eskolaite (chromic oxide); PBE0 (remark: without LO-TO splitting); top zone-centre optical mode 702 1/cm
cubic barium fluoride; vdW-DF-cx; V/N 19.6 Å³/atom [expt.: volume 19.86 Å³/atom (diffraction)]
AlVTe2O8 [P2_1/c, No. 14]; r2SCAN0; calculated smallest direct gap 5.18 eV [expt.: band gap 2.9 eV (UV-vis diffuse reflectance)]
half-Heusler HfPdSn; PBEsol; E_form -0.76 eV/atom